Calculations on red bronze Mo3KO9 [C2/m] with PBEsol yield a volume of 13.9 Å³ per atom. When it is measured, the volume is 13.59 Å³/atom (diffraction).